DFT results

Crystal & Symmetry & Case & Theory & Remark & Result & lab value \\
\hline
AgCoIr & #107 & - & GGA-PBEsol & - & bulk modulus 194 GPa & - \\
BSe & #166 & P = 1 GPa & rev-vdW-DF2 & - & volume per atom 16 A^3/atom & - \\
CaMgAu2In2 & P-3m1 & - & GGA-PBEsol & - & density of electronic states g(E) within roughly 0.2 eV on either side of the Fermi level 0.399 states/eV per atom; Hill-averaged shear modulus G$_{H}$ 19.05 GPa; E$_{Hill}$ 51.58 GPa; elastic constant C$_{11}$ 130.8 GPa; elastic constant C$_{12}$ 91.79 GPa; elastic constant C$_{13}$ 38.92 GPa & - \\
Al$_{7}$P$_{2}$Sb$_{5}$ & #160 & - & HISS+SOC & - & calculated electronic band gap 1.0 eV & - \\
ordered CaAs$_{0.5}$P$_{3.5}$ & #1 & - & SOGGA11-X & - & calculated electronic band gap 2.7 eV & - \\
YAgGa2Al & F222 & - & HSE06 hybrid DFT & - & volume per atom 19 A^3/atom & - \\
YIn2Al & P4/mmm & - & GGA-PBEsol & doubtful & density of electronic states g(E) within roughly 0.2 eV on either side of the Fermi level 0.456 states/eV per atom; mean Fermi speed 6.250 10⁵ m/s & - \\
GaInScZn & #47 & - & r2SCAN meta-GGA & - & volumetric mass density 6.654 g cm⁻³; average distance from each atom to its closest neighbor 2.928 Å; length of lattice vector a 4.123 Å; cell parameter along the b axis 4.160 Å; c 4.291 Å; average distance from the In site to its 12 nearest neighbors 2.964 Å & - \\
Al$_{3}$Cu$_{2}$Y & #191 & - & LDA+SOC & - & density of electronic states g(E) within roughly 0.2 eV on either side of the Fermi level 0.266 states/eV per atom & - \\
Br$_{3}$ClH$_{3}$I$_{2}$Li$_{3}$ & #8 & (001) in-plane biaxial strain of +1%, no out-of-plane cell relaxation & MACE-MPA-0+D3(BJ) (machine-learned potential) & - & strain energy E$_{s}$ 0.482 meV per atom; mean in-plane stress σ$_{∥}$ (positive = tensile) 0.304 GPa & - \\
Mg$_{3}$N$_{2}$ & #194 & - & DD-RSH-CAM & - & calculated electronic band gap 2.9 eV & Mg3N2 (Ia-3): band gap = 2.8 eV \\
rhombohedral LaFeO3 & R-3c & -3% uniaxial strain along [0001] & r2SCAN meta-GGA & - & volume per atom 12 A^3/atom & unstrained LaFeO3 (Pnma): volume = 12.11 Å³/atom (diffraction) \\
HI$_{2}$K & #166 & - & GGA-PBEsol & - & elastic constant C$_{44}$ 0.97 GPa & - \\
ordered Cs$_{1.5}$Rb$_{0.5}$CuP & #6 & - & DSH & - & calculated electronic band gap 2.1 eV & - \\
ordered Cd$_{0.5}$Hg$_{0.5}$MnTe$_{2}$ & #156 & - & PBEsol+SOC & not the ground state & density of electronic states g(E) within roughly 0.2 eV on either side of the Fermi level 0.054 states/eV per atom; maximum atom-resolved spin moment 4.329 Bohr magnetons; max. abs. orbital moment on a single atom 0.024 Bohr magnetons & - \\
Al$_{2}$NP & #156 & P = 7.5 GPa & DFT-LDA & - & calculated electronic band gap 0.0 eV & - \\
CsI$_{2}$ & #12 & - & DFT-LDA & - & volume per atom 47 A^3/atom & - \\
Au$_{2}$CdS$_{3}$SiTe & #8 & - & rev-vdW-DF2 & - & calculated electronic band gap 0.2 eV & - \\
CsCl-type CoFe & - & - & MEAM (force field) & without LO-TO splitting & top zone-centre optical mode 287 cm^-1 & - \\
ordered In$_{0.5}$Al$_{0.5}$P & #122 & +3% biaxial strain parallel to (001) & LAK & - & volume per atom 24 A^3/atom & - \\
AgAlCuPt & #47 & - & r2SCAN+SOC & doubtful: the cell and its end members may not have kept one structure & ΔE$_{mix}$ vs. P4/mmm Pt$_{2}$CuAl and P4/mmm Ag$_{2}$CuAl 12.27 meV per atom & - \\
Ca$_{6}$S$_{2}$SeTe$_{3}$ & #5 & - & HSE06 hybrid DFT & - & volume per atom 28 A^3/atom & - \\
C15 TaV$_{2}$ & - & - & TPSS & - & density of electronic states g(E) within roughly 0.2 eV on either side of the Fermi level 1.536 states/eV per atom & - \\
Sc4Au6CuAg & I4mm & - & HSEsol & - & volume per atom 17 A^3/atom & - \\
Ge3Si3C2 & Cm & - & GGA-PBEsol & - & calculated electronic band gap 0.0 eV & - \\
Ti2Co & I4/mcm & - & HSE06 hybrid DFT & - & calculated electronic band gap 0.0 eV & Ti2Co (Fd-3m): band gap = 0 eV (a metal, no gap) \\
MgZn2O3 & I4/mmm & +2.25% biaxial strain in the (001) plane & GGA-PBEsol & - & strain energy E$_{s}$ 6.274 meV per atom; mean in-plane stress σ$_{∥}$ (positive = tensile) 5.005 GPa & - \\
CuGa$_{2}$LiSe$_{4}$ & #82 & uniaxial strain ε = -0.75% along [110] & r2SCAN meta-GGA & - & volume per atom 22 A^3/atom & - \\
CuSe$_{2}$W & #186 & - & HSE06 hybrid DFT & - & density of electronic states g(E) within roughly 0.2 eV on either side of the Fermi level 0.286 states/eV per atom & - \\
AgI$_{3}$Mg & #148 & - & DD-RSH-CAM & - & calculated lowest direct bandgap 4.623 eV & - \\
Mg$_{3}$Ru & #194 & - & GGA-PBEsol & - & length of lattice vector a 5.859 Å; c 4.635 Å; volumetric mass density 4.193 g cm⁻³; average distance from each atom to its closest neighbor 2.788 Å & - \\
IrSi & #62 & at the lattice parameters of NiSi & HSEsol & - & calculated electronic band gap 0.0 eV & - \\